DFT results

Task: estimate the DFT-PBEsol result for BiCrO3 (R32, no. 155).
Answer: average volume per atom 12.6 Å³/atom
In the lab, BiCrO3 (C2/c) shows a volume of 11.77 Å³/atom (80 K, diffraction).

Task: estimate the DFT-PBE result for antimony replacing magnesium in InGaMgO4 (R3m, no. 160) (substituted fraction x = 1/4).
Answer: a 3.417 Å, c-axis length 26.45 Å, average distance from the dopant site to its 4 nearest neighbors 2.187 Å and relative change in mean atomic volume 5.450 %

Q: What does DFT-PBE give for Hf2Al (I4/mcm, no. 140)?
A: The computed bandgap is 0.00 eV.

Q: What does MACE-MPA-0 (machine-learned potential) give for a Pt3Au(001) slab (C2/c, no. 15) (slab thickness = 4.6 Å)?
A: The E_surf is 1.33 J/m².

Q: What does DFT-PBEsol give for a TiTaC2(10-10) slab (R-3m, no. 166) (slab thickness = 3.6 Å)?
A: The mean nearest-neighbour (NN) spacing is 2.057 Å, the slab thickness between the outermost nuclei is 2.304 Å and the min. internuclear distance is 2.041 Å.

Q: What does DFT-PBE give for a free-standing 2D crystal of 1T-PtSe2 (N = 2 layers)?
A: The E_vac − E_CBM is 4.57 eV.

Q: What does PBE0@PBE give for a free-standing 2D crystal of alpha-GeSe (layer number N = 1)?
A: The computed lowest direct band-gap energy E_dir is 2.230 eV.
When GeSe (Pnma) is measured, the smallest direct gap is 1.52 eV (nanostructure, 4 layers, diffuse reflectance).

Task: estimate the DFT (LDA) result for tin replacing gallium (6-fold site) in Ga3Te4 (I41/amd, no. 141) (substituted fraction x = 1/12).
Answer: density of states within about 0.4 eV of the Fermi energy 0.323 states/eV per atom